compound & symmetry & case & theory & remark & result & expt. \\
\hline
Ga$_3$O$_3$(PO$_4$) & R3m & - & r2SCAN meta-GGA & - & strongest infrared line 1136 cm-1; strongest infrared line's intensity 2136 km/mol; total infrared intensity 8010 km/mol; highest polar longitudinal frequency 1207 cm-1 & - \\
ScH3 & Fm-3m & holes & r²SCAN + SOC & The undoped crystal's own electrons and holes change the coefficient by 10 μV/K or more up to 10²¹ per cm³ at 300 K, up to 10²¹ at 600 K and up to 10²¹ at 900 K, and the second set's often at heavier doping and lower temperature too. Those values, of which some even have their sign reversed, hang on the overlap, and on giving electrons and holes the same relaxation time. r2SCAN can close a real gap. HSE06 gives these bands no gap & Seebeck coefficient at 900 K (doping 1e+18 per cm³) -8 μV/K; Seebeck coefficient at 900 K (doping 1e+19 per cm³) -8 μV/K; Seebeck coefficient at 900 K (doping 1e+20 per cm³) -7 μV/K; Seebeck coefficient at 900 K (doping 1e+21 per cm³) 7 μV/K & - \\
Hf$_2$TiNi$_2$Pd$_2$As$_4$ & Pm & hole-type charge carriers & r²SCAN + SOC & The undoped crystal's own electrons and holes change the coefficient by 10 μV/K or more up to 10²⁰ per cm³ at 300 K, up to 10²¹ at 600 K and up to 10²¹ at 900 K, and the second set's often at heavier doping and lower temperature too. Those values, of which some even have their sign reversed, hang on the overlap, and on giving electrons and holes the same relaxation time. r2SCAN can close a real gap. HSE06 gives these bands no gap & Seebeck coefficient at 300 K (doping 1e+18 per cm³) 0 μV/K; Seebeck coefficient at 300 K (doping 1e+19 per cm³) 1 μV/K; Seebeck coefficient at 300 K (doping 1e+20 per cm³) 12 μV/K; Seebeck coefficient at 300 K (doping 1e+21 per cm³) 44 μV/K & - \\
SrAl$_4$S$_7$ & Pmn2$_1$ & - & r2SCAN meta-GGA & - & powder d 2.37 pm/V; largest d with pump and harmonic polarised alike 5.12 pm/V; Miller ratio 0.063 pm/V & - \\
Zn3MoN4 & Pmn21 & holes & HSE06 + SOC & - & Seebeck coefficient at 300 K (doping 1e+18 per cm³) 530 μV/K; Seebeck coefficient at 300 K (doping 1e+19 per cm³) 334 μV/K; Seebeck coefficient at 300 K (doping 1e+20 per cm³) 155 μV/K; Seebeck coefficient at 300 K (doping 1e+21 per cm³) 72 μV/K & - \\
Be3Al2Si6O18 & P6/mcc & - & r2SCAN meta-GGA & - & calculated band gap 6.14 eV & band gap 8.9 eV (single crystal, 300 K, estimate from VUV reflection and luminescence excitation spectra) \\
sodium hexachlorohafnate & R-3 & at 300 K & r²SCAN+rVV10 & - & lattice thermal conductivity 1.1 W/(m K); isotopically pure lattice thermal conductivity 1.1 W/(m K); lattice thermal conductivity in 100 nm grains 0.95 W/(m K); lattice thermal diffusivity 0.70 mm²/s; isochoric heat capacity 1.54 MJ/(m³ K); heat capacity weighted anharmonic linewidth percent of frequency 5.4 & - \\
lead palladium oxide & Imma & - & HSE06 + SOC & - & undoped conductivity over relaxation time (a, 600 K) 0.00052 ×10¹⁸ per Ω m s; undoped conductivity over relaxation time (a, 900 K) 0.020 ×10¹⁸ per Ω m s; undoped conductivity over relaxation time (b, 600 K) 0.00041 ×10¹⁸ per Ω m s; undoped conductivity over relaxation time (b, 900 K) 0.017 ×10¹⁸ per Ω m s; undoped conductivity over relaxation time (c, 600 K) 0.00058 ×10¹⁸ per Ω m s; undoped conductivity over relaxation time (c, 900 K) 0.023 ×10¹⁸ per Ω m s & - \\
cubic antiperovskite Ca$_3$GeO & Pm-3m & hole-type charge carriers & r²SCAN + SOC & The undoped crystal's own electrons and holes change the coefficient by 10 μV/K or more up to 10¹⁹ per cm³ at 600 K and up to 10¹⁹ at 900 K, and the second set's often at heavier doping and lower temperature too. Those values hang on the gap, and on giving electrons and holes the same relaxation time. r2SCAN usually makes a gap too narrow. HSE06 gives these bands a gap of 0.44 eV & Seebeck coefficient at 600 K (doping 1e+18 per cm³) 93 μV/K; Seebeck coefficient at 600 K (doping 1e+19 per cm³) 219 μV/K; Seebeck coefficient at 600 K (doping 1e+20 per cm³) 110 μV/K & - \\
YPdGa & Pnma & - & r2SCAN meta-GGA & - & phonon energy below which half of the resistivity at 77 K lies 10 meV & - \\
sodalite-type Ca$_4$Al$_6$O$_{12}$Te & - & - & r2SCAN meta-GGA & - & highest mode slope 8.0 cm-1/GPa; highest mode Gruneisen parameter 0.82; least Gruneisen parameter of modes from 50 cm-1 -2.6; bulk modulus 94 GPa & - \\
MgCdZn2O4 & I-42m & holes & HSE06 + SOC & - & Seebeck coefficient at 600 K (doping 1e+18 per cm³) 760 μV/K; Seebeck coefficient at 600 K (doping 1e+19 per cm³) 562 μV/K; Seebeck coefficient at 600 K (doping 1e+20 per cm³) 368 μV/K; Seebeck coefficient at 600 K (doping 1e+21 per cm³) 195 μV/K & - \\
K$_4$Fe$_2$O$_5$ & P2$_1$/c & at 300 K & r²SCAN+U & - & lattice thermal conductivity within one 100 nm grain (a) 1.5 W/(m K); lattice thermal conductivity within one 100 nm grain (b) 1.8 W/(m K); lattice thermal conductivity within one 100 nm grain (c) 1.6 W/(m K) & - \\
Cu2CdSnSe3S & Cm & electrons & HSE06 + SOC & - & highest power factor over relaxation time (with a coefficient of at least 100 microvolt per K, 900 K) 6.4 ×10¹⁰ W/(m K² s) & - \\
Sr$_2$CaBi$_2$ & P-3m1 & at 300 K & r²SCAN+rVV10 & - & lattice thermal conductivity within one 100 nm grain (a) 0.98 W/(m K); lattice thermal conductivity within one 100 nm grain (b) 0.98 W/(m K); lattice thermal conductivity within one 100 nm grain (c) 1.1 W/(m K) & - \\
olivine-type Mg$_2$SnS$_4$ & - & at 600 K & r2SCAN meta-GGA & - & lattice thermal conductivity within one 100 nm grain (a) 0.93 W/(m K); lattice thermal conductivity within one 100 nm grain (b) 1.3 W/(m K); lattice thermal conductivity within one 100 nm grain (c) 1.4 W/(m K) & - \\
InCrF4 & C2/m & at 300 K & r²SCAN+U+rVV10 & - & lattice thermal conductivity within one 100 nm grain (a) 1.5 W/(m K); lattice thermal conductivity within one 100 nm grain (b) 3.4 W/(m K); lattice thermal conductivity within one 100 nm grain (c) 0.54 W/(m K) & - \\
Sc$_2$Te$_5$O$_{13}$ & P-1 & - & r²SCAN+rVV10 & - & isochoric specific heat at 298 K 0.414 J/(g K) & - \\
Hf3GeO8 & P-43m & - & r2SCAN meta-GGA & signs depend on the cell's orientation & piezoelectric strain coefficient (d14) -9.5 pC/N & - \\
Ni(C$_2$H$_8$N$_2$)(C$_2$O$_4$) & C2/m & - & HSE06 hybrid DFT & - & electronic permittivity 2.67; refractive index 1.63; birefringence 0.182; reflectance below the gap 0.058; electronic polarisability 13.4 Å³ per formula unit & - \\
HfZrAl$_4$ & F-43m & - & r2SCAN meta-GGA & - & superconducting temperature at other mu star (0.10) 0.00 K; superconducting temperature at other mu star (0.16) 0.00 K & - \\
nitrous anhydride & P2$_1$2$_1$2$_1$ & - & r²SCAN and r²SCAN+rVV10 & - & static permittivity 5.3 & - \\
Mg$_3$WN$_3$ & Cmcm & - & r2SCAN meta-GGA & - & rms displacement along one axis at 0 K (Mg) 0.050 Å; rms displacement along one axis at 0 K (W) 0.028 Å; rms displacement along one axis at 0 K (N) 0.051 Å & - \\
TiV$_2$MoO$_6$ & R3 & - & r²SCAN+U & without LO-TO splitting & top optical phonon 660 cm⁻¹ & - \\